Simulation summary

Experimentally, HfO2 (phase not stated) has a band gap of 5.8 eV (approximate value). We ran PBE on HfO2 (Pca21) and found that its calculated E_gap is 4.55 eV.
When SrZrO3 (Pnma) ((001) in-plane biaxial strain of +2.25%) is calculated with HSE06@PBE, the calculated E_gap is 5.53 eV.
We ran GW (G₀W₀@PBE) on SrCaF4 (R-3m) (+1.5% biaxial strain in the (0001) plane) and found that its calculated E_gap is 10.16 eV.
When Rb2AgSbCl6 (Fm-3m) (+2.4% biaxial strain in the (111) plane, other dimensions held) is calculated with PBE0@PBE, the calculated E_gap is 3.01 eV.
When LaPt2Si (R-3m) (-1% uniaxial strain along [11-20]) is calculated with PBE, the calculated E_gap is 0.00 eV.
As measured, C (Fd-3m) has a band gap of 5.5 eV (diamond). When diamond (C) is calculated with GW (G₀W₀@PBE), the calculated E_gap is 5.49 eV.
Experiment gives Ta2O5 (phase not stated) a band gap of 3.9 eV. When Ta2O5 (Pmmn) is calculated with HSE06@PBE, the calculated E_gap is 4.08 eV.
As measured, unstrained FeP2 (Pnnm) has a band gap of 0.37 eV. We ran GW (G₀W₀@PBE) on marcasite-type FeP2 (Pnnm) (+4.5% biaxial strain in (001), no Poisson relaxation) and found that its calculated E_gap is 0.30 eV.